TiMo2AlC2 (P63/mmc): theory against experiment

Lattice constant a. In the lab it is 2.997 Å (powder XRD). Calculations give 2.988 Å with DFT (r2SCAN).